Compound	Space group	System	experimental value	Functional	Remark	Result
Hf3CoSi3	C2/m	Sb replacing Si (next to 3 Co, 5 Hf and 1 Si), Sb doping level: 16.7%	-	DFT-HSE06	doubtful: the average over energy may be far from the value at the Fermi level itself, and can even change the other way	density of states within about 0.4 eV of the Fermi energy 0.325 states/eV per atom
Ba2CaTaO6	C2/m	(010) face, slab thickness = 5.9 Å	-	DFT-r2SCAN	-	workfunction 5.3 eV
polar orthorhombic zirconia	-	Ca replacing Zr, Ca doping level: 25%	undoped ZrO2 (phase not stated): band gap = 5.8 eV	DSH	-	theoretical largest energy gap near the Fermi level 2.391 eV; theoretical occupied-unoccupied gap 1.643 eV; total spin moment per cell 2 μB; largest single-site spin moment (m_max) 0.765 μB
SnZnGe2O6	C2/c	(010) face, slab thickness = 10.2 Å	-	MGGAC	-	ionization potential 6.4 eV
HfZrTiTe6	P3m1	neutral Hf vacancy, 36-atom cell, chemical potentials of the pure elements	-	HSE06+D3(BJ)	doubtful: it includes the strain energy of another functional's geometry	defect formation enthalpy ΔHf 5.7 eV
Ni (nickel)	-	substitutional W dopant, W doping level: 3.7%	-	DFT-PBEsol	-	cell length a 3.482 Å; average of the 12 shortest interatomic distances from the doping site 2.471 Å; atomic volume change ΔΩ/Ω0 1.687 %
wurtzite CdSe	P63mc	(10-10) surface, 3.7 Å film	CdSe (P63mc): ionisation energy = 6.62 eV (photoemission)	vdW-DF2	-	ionization potential 5.8 eV
Al3PAsSb	P1	neutral Al vacancy (site 1 of 6), 48-atom cell, chemical potentials of the pure elements	-	DFT-r2SCAN	doubtful	defect formation enthalpy ΔHf 4.2 eV
monoclinic lithium barium phosphate	-	-	-	DFT-PBEsol	-	theoretical largest energy gap near the Fermi level 4.716 eV; theoretical occupied-unoccupied gap 4.716 eV
Ag4Au5Cu	P2/m	-	-	PET-OMat-S (machine-learned potential)	doubtful: the cell and its end members may not have kept one structure	alloy formation enthalpy from the P2/m parent compounds Ag9Cu and Au9Cu -69.40 meV/atom
Cd4ZnS3Se2	Cm	(010) surface, 4.1 Å film	-	DFT-r2SCAN	-	theoretical min. direct gap 2.519 eV
MgLa3Al2	P4/mmm	Ni replacing Al, site fraction 1/8	-	DFT-HSE06	doubtful: it includes the strain energy of another functional's geometry	substitution energy 0.6 eV
Ca2MgHg3O6	C2/m	-	-	MACE-MPA-0+D3(BJ) (machine-learned potential)	-	Voigt–Reuss–Hill shear modulus 19.99 GPa; VRH-averaged elastic modulus E 55.29 GPa; highest zone-center phonon frequency of the computed cell 658.0 cm^-1; alloy formation enthalpy from the R-3m parent compounds MgHgO2 and CaHgO2 8.895 meV/atom; Voigt-Reuss-Hill Poisson ratio ν_VRH 0.383; longitudinal wave velocity of the polycrystalline aggregate 3.893 km/s
Ta8Pt	Fmmm	(001) surface, 6.8 Å film	-	HSE03	-	theoretical band gap 0.0 eV
Lu3ScHfN4	Cm	-	-	DFT-r2SCAN	-	formation energy per atom -1.8 eV per atom
Cu2CdSiS2Te2	Fmm2	(110) face, slab thickness = 11.5 Å	-	DFT-r2SCAN	-	theoretical band gap 1.3 eV